{"compound": "Al2BaO6Ti", "space_group": "P4/mmm, no. 123", "system": "in the unit cell of BaAl2HfO6", "method": "BLYP", "computed energy gap [eV]": 0.4}
{"compound": "MoSe2", "system": "two-dimensional (2D) nanosheet, uniaxial ε = +1% along the shortest lattice translation", "method": "GFN1-xTB (tight binding)", "computed energy gap [eV]": 1.2}
{"compound": "Mg2SSe6Si", "system": "two-dimensional (2D) nanosheet", "method": "HSE06@PBE", "computed energy gap [eV]": 2.1}
{"compound": "Co2MnPd", "space_group": "P4mm, no. 99", "method": "GGA-PBEsol", "computed energy gap [eV]": 0.0}
{"compound": "SSe5Sn3", "system": "two-dimensional (2D) nanosheet, +2% in-plane biaxial strain", "method": "PBE+D3(BJ)", "computed energy gap [eV]": 1.0}
{"compound": "hexagonal Ag2O", "system": "(0001)-plane biaxial strain: +3%", "method": "DFT-LDA", "computed energy gap [eV]": 0.0, "experimental value": "unstrained Ag2O (Pn-3m): band gap = 1.2 eV (approximate value)"}
{"compound": "BiO6Sc2Ti", "space_group": "R3, no. 146", "system": "in the unit cell of TiBiFe2O6", "method": "GGA-PBE", "remark": "doubtful: the gap is so narrow that the bands may be crossed or inverted", "computed energy gap [eV]": 0.1}
{"compound": "Ir", "system": "P = 3 GPa", "method": "GGA-PBEsol", "computed energy gap [eV]": 0.0, "experimental value": "Ir (fcc, Fm-3m) at ambient pressure: band gap = 0 eV (a metal, no gap)"}
{"compound": "O2Sn", "space_group": "P4_2/nmc, no. 137", "system": "in the unit cell of ZrO2", "method": "GW (G₀W₀@PBEsol)", "computed energy gap [eV]": 1.9, "experimental value": "unstrained O2Sn (phase not stated): band gap = 3.6 eV (bulk, approximate)"}
{"compound": "beta-GaN", "system": "(001)-plane biaxial strain: +0.8%", "method": "GW (G₀W₀@PBE)", "computed energy gap [eV]": 2.8, "experimental value": "unstrained GaN (zincblende, F-43m): band gap = 3.3 eV (0 K)"}
{"compound": "NaBaBi", "space_group": "P-62m", "method": "HSE06@PBE", "computed energy gap [eV]": 1.0}
{"compound": "matlockite (ClFPb)", "method": "AM05", "computed energy gap [eV]": 3.4, "experimental value": "band gap = 5.2 eV (single crystal, reflection spectroscopy)"}
{"compound": "Cl6S", "space_group": "Im-3m, no. 229", "method": "r2SCAN+rVV10", "computed energy gap [eV]": 0.0}
{"compound": "CuTe2I", "space_group": "P21/c", "method": "HSEsol", "computed energy gap [eV]": 1.4, "experimental value": "optical gap = 1.2 eV (single crystal, 298 K, spectral reflectance)"}
{"compound": "Ba3S5Sn", "space_group": "I4/mcm, no. 140", "method": "HSE06@PBE", "computed energy gap [eV]": 2.7}
{"compound": "InN", "method": "HSEsol", "computed energy gap [eV]": 0.7, "experimental value": "band gap = 0.7 eV (wurtzite, 298 K, approximate)"}